Simulation summary

GaKTe2 [I4/mcm, no. 140] by SevenNet-0 (machine-learned potential) → mean atomic volume 33.6 Å^3/atom
Cd2Cu2Ba2S5 [C2/m, no. 12] by PET-OMAD-S+D3(BJ) (machine-learned potential) → mean atomic volume 21.1 Å^3/atom
Zn4AgInLa6 [I4/mmm, no. 139] by HSE12 → mean atomic volume 28.0 Å^3/atom
fluorite-type copper dialuminide by PET-OMat-S (machine-learned potential) → mean atomic volume 16.0 Å^3/atom; vs expt.: CuAl2 (I4/mcm): volume 14.96 Å³/atom (diffraction)
Al2MgTe4 [P4/nbm, no. 125] by PBEsol → mean atomic volume 28.7 Å^3/atom
β-MoB [Cmcm], -0.5% biaxial strain in the (010) plane by PBEsol → mean atomic volume 10.1 Å^3/atom; vs expt.: unstrained MoB (I41/amd): volume 10.23 Å³/atom (diffraction)
Ru2La2GeSi [P4mm, no. 99], P = 4 GPa by HSEsol → mean atomic volume 20.2 Å^3/atom
VZr2C3 [P4/mmm, no. 123] by r2SCAN → mean atomic volume 11.8 Å^3/atom
InZn2Ti3 [P4/mmm, no. 123] by r2SCAN+SOC → mean atomic volume 16.4 Å^3/atom
GeSSe [Cmmm, no. 65] by HSE06+D3(BJ) → mean atomic volume 24.5 Å^3/atom
platinum monogermanide [P2_13, no. 198] by r2SCAN → mean atomic volume 16.5 Å^3/atom; vs expt.: PtGe (Pnma): volume 16.08 Å³/atom (diffraction)
La2NiInC [P4/mmm] by HISS → mean atomic volume 22.6 Å^3/atom
LiTaO2 [P63/mmc] by PBEsol → mean atomic volume 9.4 Å^3/atom
Ga3CuAs2Te2 [P-4m2, no. 115], biaxially strained by -0.5% in the (110) plane by PBEsol → mean atomic volume 24.6 Å^3/atom
defect chalcopyrite CdIn2Te4 [I-4] by vdW-DF3-opt2 → mean atomic volume 35.2 Å^3/atom; vs expt.: volume 34.10 Å³/atom (diffraction)
Ga2IrRu [P4/mmm, no. 123] by r2SCAN → mean atomic volume 13.6 Å^3/atom
disodium tellurate [I4/mmm, no. 139] by SCAN+rVV10 (remark: doubtful: the cell isn't fully relaxed) → mean atomic volume 12.7 Å^3/atom; vs expt.: Na2TeO4 (Pbcn): volume 13.22 Å³/atom (diffraction)
Sc4PSe3 [Pm-3m, no. 221], biaxially strained by +1% in the (111) plane by HSE03 → mean atomic volume 19.9 Å^3/atom
CaFeOS [P21], -1.2% biaxial strain in the (100) plane by r2SCAN → mean atomic volume 17.2 Å^3/atom; vs expt.: unstrained CaFeOS (P63mc): volume 17.29 Å³/atom (293 K, diffraction)
hcp In [P63/mmc], started as Cmcm by PET-OMAD-S (machine-learned potential) → mean atomic volume 25.7 Å^3/atom; vs expt.: In (I4/mmm): volume 26.02 Å³/atom (diffraction)
barium monoaluminate [Ama2, no. 40], biaxially strained by -1% in the (001) plane by MACE-MPA-0 (machine-learned potential) → mean atomic volume 15.3 Å^3/atom; vs expt.: unstrained BaAl2O4 (P6322): volume 14.88 Å³/atom (diffraction)
RhMoV6 [Cmmm, no. 65] by HISS → mean atomic volume 13.2 Å^3/atom
Fe2RbAs2 [I4/mmm, no. 139] by PET-OMat-S (machine-learned potential) (remark: doubtful: it relaxed to a cell whose proportions differ from the given one's by over 8%) → mean atomic volume 21.1 Å^3/atom
Ga4Mo2Ti5Hf [C2/m, no. 12] by SevenNet-0 (machine-learned potential) → mean atomic volume 16.4 Å^3/atom
FeVSb [P6_3/mmc, no. 194] by r2SCAN (remark: doubtful: the cells may differ in a second way, such as a distortion that only some of them made, so their differences needn't come from the stated change) → mean atomic volume 15.1 Å^3/atom
Bi2Mg2O7 [C2/m, no. 12] by SCAN+rVV10 → mean atomic volume 14.5 Å^3/atom
BiVNbTi [I4/mmm, no. 139] by r2SCAN+SOC → mean atomic volume 18.1 Å^3/atom
trigonal barium disilicide [P-3m1, no. 164] by LDA → mean atomic volume 24.0 Å^3/atom; vs expt.: volume 25.20 Å³/atom (diffraction)
InEr3O [Pm-3m, no. 221] by r2SCAN → mean atomic volume 21.5 Å^3/atom
Nb3Ta4 [I4/mmm, no. 139] by HSE06 → mean atomic volume 18.0 Å^3/atom
3R-tungsten disulphide [R3m, no. 160], P = 6 GPa by LDA → mean atomic volume 15.7 Å^3/atom; vs expt.: WS2 (R3m) at ambient pressure: volume 17.74 Å³/atom (diffraction)
Ba2MgS2Br2 [I4/mmm], -1% biaxial strain in the (100) plane by PET-OMat-S (machine-learned potential) → mean atomic volume 29.7 Å^3/atom